Simulation summary

Ta3Al (P4/mmm) was studied in N12, where its density of states within about 0.2 eV of the Fermi level equals 0.613 states/eV per atom, its shear modulus (Hill average) equals 68.09 GPa, its Young's modulus (Hill average) equals 182.8 GPa, its elastic constant C11 equals 266.2 GPa, its elastic constant C12 equals 175.4 GPa and its elastic constant C13 equals 130.8 GPa.

Within r²SCAN, Ti2Al (Cmcm) is found to have a density of states within about 0.2 eV of the Fermi level of 0.816 states/eV per atom.

Within LDA, ditantalum boride (I4/mcm) is found to have a density of states within about 0.2 eV of the Fermi level of 0.470 states/eV per atom.

Within GGA-PBEsol, Pb2Cd4Se3Te3 (Cm) is found to have a hole mass (harmonic mean over directions) of 0.711 m_e.

Within GGA-PBEsol, Mn4Pd4Ni (I4/mmm) is found to have a density of 9.477 g/cm³, a mean distance to the nearest neighbour of 2.629 Å, a lattice constant a of 8.018 Å, a lattice constant c of 3.838 Å and a mean distance from the Mn site to its 12 nearest neighbours of 2.705 Å.

Experiment gives NiS2 (Pa-3) a volume of 15.24 Å³/atom (135 K, diffraction). Within r2SCAN+D3(BJ), nickel disulfide (P-3m1) is found to have a volume of 15.2 Å³ per atom.

FePt2Co (Pmmm) was studied in GGA-PBEsol (remark: doubtful), where its magnetocrystalline anisotropy (positive for an easy axis) equals -0.482 meV/atom and its magnetocrystalline anisotropy per volume (positive for an easy axis) equals -5.855 MJ/m³.

Ta2Ir5Mn (Amm2) was studied in vdW-DF-cx, where its density of states within about 0.2 eV of the Fermi level equals 0.584 states/eV per atom, its spin polarisation near the Fermi level equals -16.59 % and its largest spin moment on one atom equals 2.560 μB.

Co2Pt4AuNi (P4mm) was studied in PET-OMat-S (machine-learned potential), where its formation energy equals -0.06 eV per atom.

Within revTPSS, CsVN2 (Fd-3m) (ε = +1% along [110], all other strain components zero) is found to have a calculated band gap of 0.63 eV.

Ba2UCrO6 (Fm-3m) was studied in HSE, where its calculated band gap equals 3.82 eV.

Within LDA, PbH3Br (Cmc21) is found to have a bulk modulus of 18 GPa.

Within r2SCAN+D3(BJ), GeS2 (P42/nmc) is found to have a calculated smallest direct gap of 1.772 eV.

Within GGA-PBEsol, WNi (Pmma) is found to have a lowest optical phonon at the zone centre (negative if imaginary) of 57.91 cm⁻¹.

Within mBEEF, Mg4MnSTe4 (I-4) (remark: doubtful) is found to have a hole mass (harmonic mean over directions) of 0.668 m_e.

Ag2CdGeSSe3 (Amm2) was studied in r²SCAN, where its hole mass (harmonic mean over directions) equals 0.192 m_e and its energy relative to the Cm order equals 2.421 meV/atom.

UBi2O6 (P-3m1) was studied in MACE-MPA-0 (machine-learned potential), where its formation energy equals -2.23 eV per atom.

Within GGA-PBEsol, Co3NiAl2 (Cm) (+1.6% biaxial strain in the (100) plane) is found to have a net magnetic moment of 0.41 μB per atom.

chlorine (Cmce) (under 1.5 GPa) was studied in HSE06+D3, where its calculated smallest direct gap equals 4.287 eV.

Within GGA-PBEsol, AuInO2 (R-3m) is found to have a density of 9.733 g/cm³, a mean distance to the nearest neighbour of 2.072 Å, a lattice constant a of 3.313 Å, a lattice constant c of 18.51 Å and a mean distance from the In site to its 6 nearest neighbours of 2.182 Å.

Within rev-vdW-DF2, Cr2Te2BrI (Pmm2) (ferromagnetically ordered) is found to have a formation energy of -0.44 eV per atom.

Within SevenNet-l3i5 (machine-learned potential), CaLa3Au2Si2 (P1) is found to have a volume of 27.0 Å³ per atom.

BaTl2Se2O8 (R-3m) was studied in r2SCAN+rVV10, where its volume equals 16.5 Å³ per atom.

Ni6PdCo (P4/mmm) was studied in MACE-MPA-0 (machine-learned potential), where its lowest optical phonon at the zone centre (negative if imaginary) equals 129.2 cm⁻¹.

MgCdZnHgTe4 (Pmm2) was studied in SCAN+rVV10, where its hole mass (harmonic mean over directions) equals 0.200 m_e.

In the lab, Sn0.8Ge0.2Te (alloy, NaCl type, Fm-3m) shows a Debye temperature of 130 K (powder, effective value for Sn atoms, cubic phase, p-type, Mössbauer recoilless fraction). Sn4GeTe5 (I4/mmm) was studied in PET-OMAD-S (machine-learned potential), where its elastic constant C44 equals 9.26 GPa, its Poisson's ratio (Hill average) equals 0.268, its longitudinal speed of sound in a polycrystal equals 3.264 km/s, its transverse speed of sound in a polycrystal equals 1.837 km/s and its elastic Debye temperature equals 196.0 K.

Within GFN1-xTB (tight binding), Ga2GeO5 (Pnnm) (under 20 GPa) is found to have a volume of 11.0 Å³ per atom.

Within HSE, Pd2CuSn (P4/mmm) (under 4 GPa) is found to have a volume of 15.1 Å³ per atom.

Within rMS-RPBEl, NbW2S4Se2 (P-3m1) is found to have a density of states within about 0.2 eV of the Fermi level of 0.425 states/eV per atom.

In3GaGe4O14 (R-3m) was studied in MACE-MPA-0 (machine-learned potential), where its shear modulus (Hill average) equals 67.69 GPa, its Young's modulus (Hill average) equals 180.8 GPa, its elastic constant C11 equals 252.8 GPa, its elastic constant C12 equals 135.5 GPa, its elastic constant C13 equals 151.2 GPa and its elastic constant C33 equals 274.8 GPa.

Within MS2, Rb2FeO4 (Cmcm) (no spin) (remark: doubtful: it includes the strain energy of another functional's geometry) is found to have an energy relative to the ferromagnetic start of 864.2 meV per Fe atom.

Within r2SCAN+rVV10, V3WC4 (P4/mmm) is found to have a density of states within about 0.2 eV of the Fermi level of 0.523 states/eV per atom.